Calculated properties

compound	space group	case	theory	calculated band gap [eV]	measured
orthorhombic P1 Ru1 Zr1	Pnma, no. 62	under uniaxial strain of -1% in the [001] direction	PBE	0.00	unstrained P1 Ru1 Zr1 (Pnma): band gap = 0 eV (a metal, no gap)
Bi1 Nb1 S2 Se2	-	free-standing 2D crystal	revPBE	0.57	-
monoclinic C1 Ge1 O4	P2₁, no. 4	constrained to the SiCO₄ lattice	PBEsol	3.65	-
Ga5AlP6	Cm	+2% biaxial strain in the (001) plane	GLLB-SC	2.20	-
cubic In2 Mn1 O4	Fd3̄m, no. 227	under biaxial strain of -1.5% in the (001) plane	HSE06	2.10	-
trigonal Ga1 Li1 S2	P3̄m1, no. 164	-	GW (G₀W₀@PBE)	2.46	Ga1 Li1 S2 (Pna21): optical gap = 4.02 eV (at 80 K, from a Tauc plot of absorption, on a single crystal)
Sb2 Te3	-	free-standing 2D crystal	revPBE+SOC	0.45	-
rhombohedral Bi2 K1 Li1 O6	R32, no. 155	-	GW (G₀W₀@PBE)	0.75	-
HfSi4C5	I-4	-	HSE06@PBE	2.57	-
monoclinic Co2 O3 Zn1	C2/m, no. 12	spin-polarized, FM	vdW-DF-cx	0.00	-
Bh CoPt	P-6m2	on the lattice of CoAg	PBEsol	0.00	unstrained CoPt (phase not stated): band gap = 0 eV (metallic, no gap)
ScNiBi	F-43m	on the lattice of ScNiSb	WC	0.19	-
tetragonal Ba2 O6 Sn1 Ti1	P4/mmm, no. 123	P = 8 GPa	LDA	2.58	-
S2 Sn1	-	free-standing 2D crystal	PBEsol0	3.08	-
Bi4 Ge1 Sn1 Te8	-	free-standing 2D crystal, uniaxially strained by +1% along a shortest lattice vector	PBE	0.50	-
CoVN2	R-3m	-	r2SCAN	0.00	-